Computed values

Within DFT-r2SCAN, Dy2Cu(SO4)2(TeO3)2 (#2) (remark: 4f levels left out) is found to have a calculated smallest direct gap of 1.68 eV and a calculated band gap in the presence of spin-orbit coupling of 1.67 eV. TlAgI2 (I4/mcm) was studied in r2SCAN+rVV10, where its calculated smallest direct gap equals 1.76 eV and its calculated band gap in the presence of spin-orbit coupling equals 1.45 eV. tripotassium sodium disulfate (#164) was studied in DFT-r2SCAN, where its calculated smallest direct gap equals 6.47 eV. niobium dioxide fluoride (#9) was studied in DFT-r2SCAN, where its calculated smallest direct gap equals 2.78 eV. In experiments on NbO2F (alloy, Pm-3m), the band gap is 3.1 eV (diffuse reflectance). Sr2NiN2 (#139) was studied in DFT-r2SCAN, where its calculated smallest direct gap equals 1.34 eV. Within DFT-r2SCAN, Ca3Sc2Si3O12 (Ia-3d) is found to have a calculated smallest direct gap of 4.77 eV. CoFeS2 (#39) was studied in r2SCAN+rVV10, where its calculated smallest direct gap equals 0.82 eV. Within r2SCAN+rVV10, palladium(II) selenite (#12) is found to have a calculated smallest direct gap of 0.73 eV. Within r2SCAN+rVV10, CaCl2·2H2O (#60) is found to have a calculated smallest direct gap of 6.01 eV. Li2Si2O5 (Pbcn) was studied in DFT-r2SCAN, where its calculated smallest direct gap equals 6.25 eV. CuNiRhF6 (P42nm) was studied in r2SCAN+U, where its calculated smallest direct gap equals 0.22 eV. CaBO2(OH) (P21/c) was studied in DFT-r2SCAN, where its calculated smallest direct gap equals 5.69 eV. Within r2SCAN+rVV10, BaCa2As2 (#164) is found to have a calculated smallest direct gap of 1.80 eV. KYS2 (#166) was studied in r2SCAN+rVV10, where its calculated smallest direct gap equals 3.38 eV. zinc-blende gallium(III) nitride (#216) was studied in DFT-r2SCAN, where its calculated smallest direct gap equals 2.17 eV. Experiment gives GaN (F-43m) a band gap of 3.3 eV (zincblende, 0 K). Within DFT-r2SCAN, Sr2Zn3O5 (Immm) is found to have a calculated smallest direct gap of 1.62 eV.